Calculated properties

crystal & space group & theory & volume per atom [Å3/atom] & expt. \\
\hline
iridium platinum beryllium silicide Ir7Pt9BeSi7 & R3m, rhombohedral & DFT-r2SCAN & 15 & - \\
Ni-Ir-Zn compound Ni3IrZn4 & P4/mmm, tetragonal & DFT-r2SCAN & 12 & - \\
V-W compound V3W & R-3m, rhombohedral & DFT-PBEsol & 14 & - \\
yttrium sulfide Y3S4 & Pm-3m, cubic & DFT-r2SCAN & 24 & - \\
NaMgPd3Hg4 & P6/mmm & DFT-r2SCAN & 22 & - \\
marcasite-type ruthenium diphosphide & Pnnm, orthorhombic & DFT-r2SCAN & 15 & volume = 14.42 Å³/atom (diffraction) \\
strontium copper oxide Sr6Cu2O9 & P4/mnc, tetragonal & r2SCAN+U & 15 & - \\
nickel iron oxide Ni2FeO3 & Immm, orthorhombic & DFT-r2SCAN & 9 & - \\
strontium titanium oxide SrTi2O5 & Cmmm, orthorhombic & DFT-r2SCAN & 12 & SrTi2O5 (Cmm2): volume = 24.65 Å³/atom (diffraction) \\
lead platinum oxide PbPtO3 & R-3, rhombohedral & r2SCAN+rVV10 & 16 & - \\
lanthanum scandium telluride LaSc3Te6 & Cmc2_1, orthorhombic & DFT-HSE06 & 34 & - \\
Ba2SrC6F5 & P6_3/mmc, hexagonal & DFT-r2SCAN & 13 & - \\
Cu13Mg3Co4Pt3Rh3O26 & R3, rhombohedral & r2SCAN+U & 11 & - \\
Cu3TiO4 & C2/m & r2SCAN+U & 12 & - \\
tin antimonide Sn5Sb6 & P4/nmm, tetragonal & DFT-r2SCAN & 30 & - \\
Ge3SiS8 & I-4, tetragonal & optB86b-vdW & 24 & - \\